Simulation summary

| formula | symmetry | case | method | remark | result | experiment |
|---|---|---|---|---|---|---|
| Nb3MoRu2 | P4/mmm, tetragonal | +1.5% uniaxial strain along [001] | GGA-PBEsol | - | average volume per atom 15.8 A^3/atom | - |
| Ca3MgMo4O16 | C2, monoclinic | - | HSE06 hybrid DFT | - | computed E_gap 4.16 eV | - |
| vanadium dioxide(R) | - | +3% uniaxial strain along [110] | GGA-PBEsol | - | computed E_gap 0.00 eV | unstrained VO2 (P21/c): band gap 0.6 eV |
| Al3S4 | C2/m, monoclinic | - | PET-OMat-S (machine-learned potential) | - | average volume per atom 17.8 A^3/atom | - |
| LaMnGe | P4/nmm, tetragonal | +2% uniaxial strain along [001] | r2SCAN+SOC | - | magnetization M 1.01 μ_B/atom | - |
| Co (cobalt) | P4_132, cubic | -1.2% biaxial strain in the (001) plane | GGA-PBEsol | - | mass density 9.339 g/cm³; average distance from each atom to its closest neighbor 2.321 Å; shortest Co nearest-neighbour distance 2.243 Å; largest Co–ligand distance in the first coordination shell 2.589 Å; strain along the (001) plane normal 1.266 % | unstrained Co (hcp, P63/mmc): density 8.85 g/cm³ (298 K) |
| SiGe11 | C222, orthorhombic | - | SevenNet-0 (machine-learned potential) | - | Debye temperature ΘD from the average sound velocity 209.0 K | - |
| InAl7As7Sb | Cm | - | vdW-DF2 | - | computed E_gap 1.32 eV | - |
| Ba2ZrSnO6 | P4/mmm | - | GGA-PBEsol | - | computed E_gap 3.36 eV | BaZr0.5Sn0.5O3 (alloy, Pm-3m): band gap 4.2 eV (UV-vis diffuse reflectance at room temperature) |
| FeCo3Ni3 | Cm | - | GGA-PBEsol | - | lattice parameter a 10.79 Å; cell parameter along the b axis 2.445 Å; unit-cell parameter c 6.039 Å; mass density 9.220 g/cm³; average distance from each atom to its closest neighbor 2.441 Å; lattice angle β of the conventional cell 112.5 ° | - |
| KF2H | R-3m, rhombohedral | - | HSE06@PBE | - | computed minimum direct band gap 8.844 eV | - |
| TaNbInSi | P-3m1, trigonal | - | r2SCAN meta-GGA | - | lowest optical phonon frequency at Γ (imaginary shown as negative) 73.70 cm^-1 | - |
| eriochalcite (H4CuO2Cl2) | - | - | LDA+U | doubtful | effective mass of electrons 2.39 m₀ | - |
| Cs2UBr6 (cesium hexabromouranate(IV)) | Fm-3m, cubic | - | TM | - | maximum spin magnetic moment on a single atom 2.114 μB | - |
| 1T-PtS2 | P-3m1 | +3% biaxial strain in the (10-10) plane | HSE06+D3 | - | unit-cell parameter c 5.274 Å; mass density 7.417 g/cm³; average distance from each atom to its closest neighbor 2.366 Å; shortest S nearest-neighbour distance 2.366 Å; largest S–ligand distance in the first coordination shell 2.388 Å; strain along the (10-10) plane normal -1.220 % | unstrained PtS2 (CdI2 type, P-3m1): a = 3.544, c = 5.029 Å; unstrained PtS2 (hexagonal, P-3m1): density 7.85 g/cm³ (298 K) |
| Ta2RuPt | Cmmm | +1.6% uniaxial strain along [001], other dimensions held | PBEsol+DMFT | - | max. long-lived d moment (PM state) 0.000 μB; largest instantaneous d-electron local moment 1.489 μB; quasiparticle mass renormalization 1.026 | - |